Computed values

When ordered Ga₀.₅Al₀.₅Sb (space group #8) (+1.2% uniaxial strain along [100]) is calculated with PBE (remark: doubtful), the effective mass of electrons is 0.05 m_e. We ran SevenNet-0 (machine-learned potential) on ordered W₀.₅Mo₀.₅ (space group #67) (-0.8% biaxial strain in the (001) plane) (remark: without LO-TO splitting) and found that its highest optical phonon frequency at Γ is 171 cm-1. We ran PBEsol on ordered Ge₀.₅Si₂.₅N₄ (space group #6) (+1.5% biaxial strain in the (010) plane) and found that its distance from germanium to the furthest atom in its first coordination sphere is 1.853 Å and its out-of-plane strain ε_⊥ for the (010) orientation is -0.600 %. We ran rev-vdW-DF2 on ordered Sn₀.₁₂₅Ge₀.₈₇₅Se₀.₆₂₅Te₀.₃₇₅ (space group #6) and found that its theoretical band gap E_g is 0.38 eV. When CCa₂LaP (space group #99) (-1.5% biaxial strain in the (001) plane) is calculated with rev-vdW-DF2, the DOS near E_F (about ±0.2 eV) is 0.069 states/eV per atom. We ran PBEsol on perovskite KMgF3 (space group Pm-3m) (+1.5% uniaxial strain along [110]) and found that its lowest optical phonon frequency at Γ (imaginary shown as negative) is 136.8 cm-1, its one-third of the trace of the high-frequency dielectric tensor is 2.094 and its directionally averaged long-wavelength refractive index is 1.447. In experiments on unstrained KMgF3 (Pm-3m), the electronic permittivity is 1.85 (single crystal, infrared reflectivity at room temperature) and the refractive index is 1.404 (powder, at 589 nm, grain immersion). When CdS₃Zn₂ (space group #146) (-2% biaxial strain in the (0001) plane) is calculated with HSE06@PBE, the theoretical E_g^dir is 2.593 eV. When AuPd (space group #166) (+0.75% biaxial strain in the (10-10) plane) is calculated with EAM (force field), the atomic volume is 15.9 Å3/atom. We ran PET-OMAD-S (machine-learned potential) on S₂ScTa (space group #187) (remark: without LO-TO splitting) and found that its highest optical phonon frequency at Γ is 409 cm-1. When AsBiHgSi (space group #160) is calculated with LDA, the DOS near E_F (about ±0.2 eV) is 0.543 states/eV per atom and the average Fermi velocity is 3.546 10⁵ m/s. We ran PBE on HfP₂V (space group #44) and found that its enthalpy of formation is -0.92 eV per atom. We ran LDA on Al₂CoRu (space group #123) and found that its atomic volume is 12.0 Å3/atom.